DFT results

Q: What does MACE-MPA-0 (machine-learned potential) give for ZrPdGe2Si2 (space group C2)?
A: The average volume per atom is 16.8 A^3/atom.

Task: estimate the LDA result for Pb3SnS4 (space group P4/mmm).
Answer: average volume per atom 24.2 A^3/atom

In the lab, VSO5 (P4/n) shows a volume of 11.48 Å³/atom (diffraction).
Task: estimate the PBEsol result for alpha-VSO₅ ((100)-layered antiferromagnetic order).
Answer: average volume per atom 11.3 A^3/atom

Q: What does GFN1-xTB (tight binding) give for ordered Si₂.₅Ge₀.₅N₄ (space group Cc) ((001) biaxial strain, ε = +1%)?
A: The average volume per atom is 11.8 A^3/atom.

Task: estimate the PBEsol result for ordered Si₁.₅Sn₀.₂₅Ge₀.₂₅C (space group P1) ((001) biaxial strain, ε = +1%) (remark: doubtful: it relaxed to a cell whose proportions differ from the given one's by over 8%).
Answer: average volume per atom 13.7 A^3/atom

Q: What does PBEsol give for Nb₂TaN₃ (space group Immm)?
A: The average volume per atom is 10.7 A^3/atom.

Q: What does PBEsol give for CoMnO₂ (space group I4₁/amd)?
A: The average volume per atom is 9.5 A^3/atom.

Q: What does PBEsol give for HfTaWC (space group P-6m2)?
A: The average volume per atom is 15.0 A^3/atom.